| compound | symmetry | case | theory | remark | result | lab value |
|---|---|---|---|---|---|---|
| MgZn3Ge4As8 | P1 | - | r2SCAN+rVV10 | - | calculated E_g 0.7 eV | - |
| orthorhombic Au1 Mo1 Ru1 | Fmm2, No. 42 | - | DFT-LDA | - | electronic density of states near the Fermi level (within about 0.4 eV) 0.803 states/eV per atom | - |
| rock-salt zirconium(IV) carbide | - | - | r2SCAN meta-GGA | - | electronic density of states near the Fermi level (within about 0.4 eV) 0.136 states/eV per atom; VRH shear modulus G 172.4 GPa; Hill Young's modulus E_H 414.2 GPa; second-order elastic constant C11 473.6 GPa; second-order elastic constant C12 109.4 GPa; second-order elastic constant C44 166.3 GPa | shear modulus 162 GPa, Young's modulus 390 GPa (293 K), C11 472 GPa (rock salt, single crystal), C12 100 GPa (rock salt (B1)), C44 159.3 GPa (rock salt, single crystal) |
| chalcopyrite silver indium ditelluride | - | (100) plane strained biaxially by -2.4%, remaining dimensions unchanged | M11 | - | calculated E_g^dir 5.157 eV | unstrained AgInTe2 (I-42d): smallest direct gap 1.12 eV (300 K, absorption) |
| orthorhombic ScGe (scandium monogermanide) | Pnma, No. 62 | - | r2SCAN meta-GGA | - | EPC constant λ 0.243; electronic mean free path ℓ at 300 K 8.787 nm | - |
| monoclinic Ba1 La1 Nb1 O6 Sr1 | Cm, No. 8 | - | GGA-PBEsol | - | average high-frequency dielectric constant 4.835; directionally averaged long-wavelength refractive index 2.199 | - |
| half-Heusler TaCoSn | F-43m | - | DFT-LDA | - | formation enthalpy -0.4 eV/atom | - |
| rhombohedral Cu1 S2 Sc1 | R-3m, No. 166 | - | r2SCAN meta-GGA | - | lowest ω_opt(Γ) (< 0 if imaginary) 77.32 cm^-1 | - |
| tetragonal Ag1 Cu7 | P4/mmm, No. 123 | - | SevenNet-l3i5 (machine-learned potential) | - | formation enthalpy 0.0 eV/atom | - |
| monoclinic Ag2 Na4 O3 Rb2 S1 | Pm, No. 6 | - | r2SCAN+D3(BJ) | - | average high-frequency dielectric constant 3.430; directionally averaged long-wavelength refractive index 1.852 | - |
| In2Al4P3As3 | P3m1 | - | r2SCAN meta-GGA | - | lowest ω_opt(Γ) (< 0 if imaginary) 37.22 cm^-1 | - |
| trigonal C1 Nb1 Si1 Ti1 | P-3m1, No. 164 | - | r2SCAN+rVV10 | - | calculated E_g 0.0 eV | - |
| LuCuOS | P4/nmm | at 5 GPa | r2SCAN meta-GGA | - | unit-cell parameter a 3.702 Å; c 8.126 Å; density ρ 8.546 g/cc; average nearest-neighbor distance 2.263 Å; ⟨d⟩ from the Lu site to its 4 NNs 2.162 Å | - |
| trigonal C1 Ge1 Si2 | P3m1, No. 156 | +2.4% (0001) biaxial strain | DFT-LDA | - | electronic density of states near the Fermi level (within about 0.2 eV) 0.193 states/eV per atom; ⟨v_F⟩ 4.652 10⁵ m/s; strain energy E_s 11.31 meV per atom; mean in-plane normal stress in the tension-positive convention 5.338 GPa | - |
| cubic Ni3 Ta1 | Pm-3n, No. 223 | - | LAK | doubtful: it includes the strain energy of another functional's geometry | formation enthalpy -0.1 eV/atom | - |
| monoclinic Ag2 O7 P2 | C2/m, No. 12 | - | SCAN+rVV10 | doubtful: the gap is so narrow that the bands may be crossed or inverted | calculated E_g 0.0 eV | - |
| 3R-niobium(IV) sulfide | - | - | r2SCAN+D3(BJ) | - | density ρ 4.472 g/cc; average nearest-neighbor distance 2.472 Å; mean bond length at the S site for 4-fold coordination 2.631 Å | density 4.4 g/cm³ (rhombohedral, 298 K) |
| orthorhombic K1 S1 Se1 Tl1 | I212121, No. 24 | - | r2SCAN meta-GGA | - | density ρ 4.590 g/cc; average nearest-neighbor distance 2.731 Å; unit-cell parameter a 7.460 Å; unit-cell parameter b 7.539 Å; c 9.123 Å; ⟨d⟩ from the K site to its 4 NNs 3.225 Å | - |
| monoclinic Bi1 Ga3 Se1 Te5 | Cm, No. 8 | - | r2SCAN+rVV10 | doubtful: the gap is so narrow that the bands may be inverted | m_h* (harmonic average over directions) 0.660 m₀ | - |
| cubic ordered InP0.875As0.125 | F-43m, No. 216 | - | GFN1-xTB (tight binding) | - | lowest ω_opt(Γ) (< 0 if imaginary) 37.48 cm^-1 | - |
| hexagonal Zr2Si (dizirconium silicide) | P-62m, No. 189 | - | r2SCAN meta-GGA | - | electronic density of states near the Fermi level (within about 0.2 eV) 0.641 states/eV per atom | - |
| ScAuGe | F-43m | +1.6% uniaxial strain along [111], other dimensions held | GGA-PBEsol | - | calculated E_g^dir 0.715 eV | - |
| ZnSiAs2 | R3m | +2% biaxial strain in the (11-20) plane | SG4 | - | V/N 22 Å^3/atom | - |
| SnInAsSe | P3m1 | - | HSE06+D3(BJ) | - | calculated E_g^dir 0.641 eV | - |